First-principles data

With HSE06+D3, we obtain for ErPdBi (space group F-43m) an atomic volume of 23 Å^3/atom.
With GGA-PBEsol, we obtain for chalcopyrite silver gallium telluride (remark: without LO-TO splitting) a maximum zone-center phonon frequency (no LO-TO splitting) of 200 cm^-1.
With BEEF-vdW, we obtain for hexagonal NbCo3 intermetallic (space group P6_3mc) an atomic volume of 13 Å^3/atom.
With r2SCAN+rVV10, we obtain for BaNd2CuO5 (space group P4/mbm) (remark: 4f moments left out) a Cu spin magnetic moment ms of 0.61 μ_B.
Calculations on dolomite calcium magnesium carbonate (space group R-3) with r2SCAN0 yield an a of 4.782 Å and a unit-cell parameter c of 15.901 Å. Measurements on it find a = 4.808, c = 16.022 Å (diffraction).
Calculations on Cr3Si-type Mo3Al with PET-OMat (a learned potential that was trained on PBE), at its own relaxed structure and not DFT's yield a ΔHf of -0.2 eV/atom.
Calculations on 1T-platinum(IV) sulfide (space group P-3m1) with revPBE (remark: it relaxed far from the starting structure) yield a ΔHf of -0.3 eV/atom. In experiments on PtS2 (P-3m1), the formation enthalpy is -108.8 kJ/mol.
With r²SCAN, we obtain for monoclinic RbBa2P5O15 (space group Pc) a crystal cohesive energy of 5.47 eV/atom.
Calculations on Aurivillius-phase strontium bismuth niobate (space group Cmc2_1) (r²SCAN-relaxed geometry) with HSE06 with spin-orbit coupling yield a calculated band gap of 3.7 eV. In the lab, it shows a band gap of 3.43 eV (powder, UV-visible absorption edge).
With revTPSS, we obtain for α-gallium trifluoride an a of 5.069 Å and a unit-cell parameter c of 13.183 Å. Experimentally, GaF3 (R-3c) has a = 5, c = 12.97 Å (VF3 type).
Calculations on Cr (space group Im-3m) with r2SCAN0 yield a Cr spin magnetic moment ms of 3.38 μ_B. In the lab, it shows an ordered moment of 0.4 μB (for Cr, bulk).
Calculations on zinc-blende InAs (space group F-43m) with SCAN yield an a of 6.098 Å. In experiments on it, a = 6.057 Å (zincblende, 298 K).
With r2SCAN+rVV10 with independent particles and HSE06's gap, we obtain for orthorhombic antimony sulfide (geometry optimized at the r²SCAN+rVV10 level) (remark: at long wavelengths) a real part of the refractive index of 3.37 and a Δn of 0.553. As measured, it has a refractive index of 4.49 (stibnite, at 589.3 nm, lower of two directional values) and a size of the birefringence of 0.61 (stibnite, single crystal, at 610 nm, difference of two measured principal indices).
Calculations on CrP4 (space group C2/c) with PBE+D3 yield a longitudinal sound speed of 8.39 km s⁻¹, a S-wave velocity VS of 5.23 km s⁻¹ and a Debye temperature of 694 K.
With RPBE, we obtain for Ag2MoO4 (space group Fd-3m) (remark: of the electrons alone, at long wavelengths) a real part of the refractive index of 2.15 and a Δn of 0.000.
With revPBE+D3, we obtain for CeRu4P12 (space group Im-3) a ΔHf of -0.8 eV/atom.
With vdW-DF2, we obtain for zircon-type lutetium orthovanadate (space group I4_1/amd) a calculated band gap of 2.7 eV. As measured, it has a band gap of 3.76 eV (optical absorption).
With LDA, we obtain for monoclinic RbPb2Cl5 (rubidium lead chloride) (space group P2_1/c) an atomic volume of 26 Å^3/atom.
With PBE+U, we obtain for scacchite (manganese chloride) a ΔHf of -1.7 eV/atom. Measurements on it find a formation enthalpy of -481.4 kJ/mol (298 K, quoted from the National Bureau of Standards tables).
Calculations on tetragonal Ca2ZnSi2O7 (space group P-42_1m) with BLYP yield a high-frequency dielectric constant ε∞ of 2.97.
With RPBE, we obtain for orthorhombic potassium ferrite (KFeO2) (space group Pbca) a calculated smallest valence-to-conduction band separation at the same k-point of 1.86 eV.
Calculations on CsCl-type YAg with optB86b-vdW yield an atomic volume of 23 Å^3/atom. In the lab, it shows a volume of 23.70 Å³/atom (diffraction).
Calculations on orthorhombic NaGe3P3 (space group Pmc2_1) (r²SCAN-relaxed geometry) with QSGW yield a calculated band gap of 2.3 eV. When it is measured, the band gap is 2.06 eV (powder, diffuse reflectance).
Calculations on C15 PrPt2 with GGA-PBE yield an atomic volume of 20 Å^3/atom. In experiments on it, the volume is 19.09 Å³/atom (diffraction).
Calculations on orthorhombic yttrium trifluoride with HSE yield a calculated smallest valence-to-conduction band separation at the same k-point of 10.11 eV.
With r2SCAN0, we obtain for K2NiF4-type strontium orthotitanate an atomic volume of 13 Å^3/atom. In experiments on it, the volume is 13.58 Å³/atom (diffraction).
With LAK, we obtain for Lu5Sn3 (space group P63/mcm) a ΔHf of -0.6 eV/atom.
With rev-vdW-DF2, we obtain for chalcopyrite copper indium telluride a longitudinal sound speed of 3.46 km s⁻¹, a S-wave velocity VS of 1.78 km s⁻¹ and a Debye temperature of 188 K. As measured, it has a longitudinal speed of sound of 3.52 km/s (at room temperature, by ultrasonic pulse-echo, on a polycrystal), a transverse speed of sound of 1.85 km/s (at room temperature, by ultrasonic pulse-echo, on a polycrystal) and a Debye temperature of 191 K (calorimetric, low-temperature heat capacity).
With HSE06+D3, we obtain for olivine Tm2ZnS4 a ΔHf of -2.0 eV/atom.
Calculations on strontianite (strontium carbonate) with GGA-PBEsol yield a ΔHf of -2.4 eV/atom. Measurements on it find a formation enthalpy of -1220.1 kJ/mol (298 K).
Calculations on tetragonal EuPd2Si2 (europium palladium silicide) (space group I4/mmm) with vdW-DF2 yield an a of 4.437 Å and a unit-cell parameter c of 10.005 Å. When it is measured, a = 4.16 Å (50 K).
With optB88-vdW, we obtain for sursassite Mn2Al3Si3O11(OH)3 a Mn spin magnetic moment ms of 4.17 μ_B.